According to r2SCAN+rVV10, 1T-TiSe<sub>2</sub> (remark: without LO-TO splitting) has a top optical phonon of 303 cm⁻¹. According to PET-OMAD-S+D3(BJ) (machine-learned potential), AsPSe<sub>3</sub> [C2/m] (remark: without LO-TO splitting) has a top optical phonon of 345 cm⁻¹. According to DFT-PBEsol, Nb<sub>2</sub>CSb MAX phase [P6<sub>3</sub>/mmc] (remark: without LO-TO splitting) has a top optical phonon of 617 cm⁻¹. According to DFT (LDA), BaCdPF [P4/nmm] (biaxial ε<sub>∥</sub> = +3%, (001) plane) (remark: without LO-TO splitting) has a top optical phonon of 288 cm⁻¹. At the DFT (LDA) level, t-Te (remark: without LO-TO splitting) shows a top optical phonon of 125 cm⁻¹. In the lab, Te (P3121) shows a highest zone-centre phonon of 141.1 cm⁻¹ (hexagonal (trigonal) tellurium, Raman). At the MACE-MPA-0 (machine-learned potential) level, L12 AuAg3 [Pm-3m] (remark: without LO-TO splitting) shows a top optical phonon of 144 cm⁻¹. According to CHGNet 0.3.0 (machine-learned potential), Hf2Ag [I4/mmm] (-1.5% biaxial strain in the (001) plane) (remark: doubtful: it relaxed to a cell whose proportions differ from the given one's by over 8%; without LO-TO splitting) has a top optical phonon of 120 cm⁻¹. At the SevenNet-0 (machine-learned potential) level, LiAgO [F-43m] (remark: without LO-TO splitting) shows a top optical phonon of 267 cm⁻¹. At the PBE+D3(BJ) level, K<sub>2</sub>AuF<sub>5</sub> [Cmcm] (remark: without LO-TO splitting) shows a top optical phonon of 563 cm⁻¹. According to SevenNet-0 (machine-learned potential), Li<sub>2</sub>CSe<sub>3</sub> [C2/m] (remark: without LO-TO splitting) has a top optical phonon of 704 cm⁻¹. At the PET-OMat-S (machine-learned potential) level, a two-dimensional (2D) nanosheet of GeSe (biaxially strained in plane by +1.5%) (remark: without LO-TO splitting) shows a top optical phonon of 235 cm⁻¹. At the DFT-PBE level, Cs<sub>2</sub>WI<sub>6</sub> [Fm-3m] (remark: without LO-TO splitting) shows a top optical phonon of 159 cm⁻¹. According to PET-MAD-S 1.6 (machine-learned potential), MoSiC2 [P3m1] (remark: without LO-TO splitting) has a top optical phonon of 809 cm⁻¹. At the MACE-MPA-0 (machine-learned potential) level, Pb2CoZnO4 [P4/mmm] (remark: without LO-TO splitting) shows a top optical phonon of 730 cm⁻¹. At the PET-OMat-S+D3(BJ) (machine-learned potential) level, Na2CoGaO4 [C2/m] (remark: without LO-TO splitting) shows a top optical phonon of 564 cm⁻¹. At the DFT-PBE level, fluorite-type SrCl<sub>2</sub> [Fm-3m] (+2% biaxial strain in (001), no Poisson relaxation) (remark: without LO-TO splitting) shows a top optical phonon of 168 cm⁻¹. According to PBEsol+D3, AlN [Fm-3m] (+2% [111] uniaxial strain, lateral dimensions fixed) (remark: without LO-TO splitting) has a top optical phonon of 467 cm⁻¹. In experiments on AlN (F-43m), the highest zone-centre phonon is 646 cm⁻¹ (film, infrared spectroscopic ellipsometry). At the PET-OMAD-S (machine-learned potential) level, Sn<sub>3</sub>Sb<sub>4</sub> [P6<sub>3</sub>/m] (remark: without LO-TO splitting) shows a top optical phonon of 169 cm⁻¹. According to DFT-r2SCAN, Si<sub>2</sub>GeSn [Pm] (+4.5% biaxial strain in (010), no Poisson relaxation) (remark: without LO-TO splitting) has a top optical phonon of 404 cm⁻¹. According to DFT-PBEsol, a two-dimensional (2D) nanosheet of PtSe<sub>2</sub> (remark: without LO-TO splitting) has a top optical phonon of 231 cm⁻¹. According to rigid-ion Morse (force field), ZrTiO<sub>4</sub> [Cmmm] (biaxial ε<sub>∥</sub> = -1.6%, (100) plane) (remark: without LO-TO splitting) has a top optical phonon of 950 cm⁻¹. Experimentally, unstrained ZrTiO4 (alloy, Pbcn) has a highest zone-centre phonon of 799 cm⁻¹ (Raman spectroscopy). At the SevenNet-0 (machine-learned potential) level, antiperovskite Cr<sub>3</sub>GaN [Pm-3m] (-3.6% biaxial strain in (001), no Poisson relaxation) (remark: without LO-TO splitting) shows a top optical phonon of 757 cm⁻¹. At the DFT-PBE level, In2S3 [R-3c] (+2.4% biaxial strain in the (0001) plane) (remark: without LO-TO splitting) shows a top optical phonon of 303 cm⁻¹. When unstrained In2S3 (beta, I41/amd) is measured, the highest zone-centre phonon is 368 cm⁻¹ (300 K, Raman). According to GFN1-xTB (tight binding), NbWSe<sub>4</sub> [P-3m1] (remark: without LO-TO splitting) has a top optical phonon of 303 cm⁻¹. At the DFT-PBE level, MgSnN<sub>2</sub> [R3m] (remark: without LO-TO splitting) shows a top optical phonon of 647 cm⁻¹. At the EAM (force field) level, Co2PtPd [P4/mmm] (remark: without LO-TO splitting) shows a top optical phonon of 253 cm⁻¹. According to DFT-PBE, rorisite (CaFCl) [P4/nmm] (remark: without LO-TO splitting) has a top optical phonon of 329 cm⁻¹. At the DFT-PBE level, SnSi<sub>3</sub>Ge<sub>4</sub> [P-4m2] (remark: without LO-TO splitting) shows a top optical phonon of 381 cm⁻¹. At the PET-OMAD-S+D3(BJ) (machine-learned potential) level, ZrPCl [P3m1] (biaxial ε<sub>∥</sub> = +1.2%, (0001) plane) (remark: without LO-TO splitting) shows a top optical phonon of 346 cm⁻¹. At the PET-MAD-S 1.6 (machine-learned potential) level, HfTeF<sub>2</sub> [P4/mmm] (+2% biaxial strain in (001), no Poisson relaxation) (remark: without LO-TO splitting) shows a top optical phonon of 312 cm⁻¹. At the DFT-PBEsol level, MgAl [R-3m] (uniaxially strained by -3% along [1-100]) (remark: without LO-TO splitting) shows a top optical phonon of 305 cm⁻¹. At the GFN1-xTB (tight binding) level, WNbS<sub>2</sub>Se<sub>2</sub> [P-6m2] (remark: without LO-TO splitting) shows a top optical phonon of 433 cm⁻¹.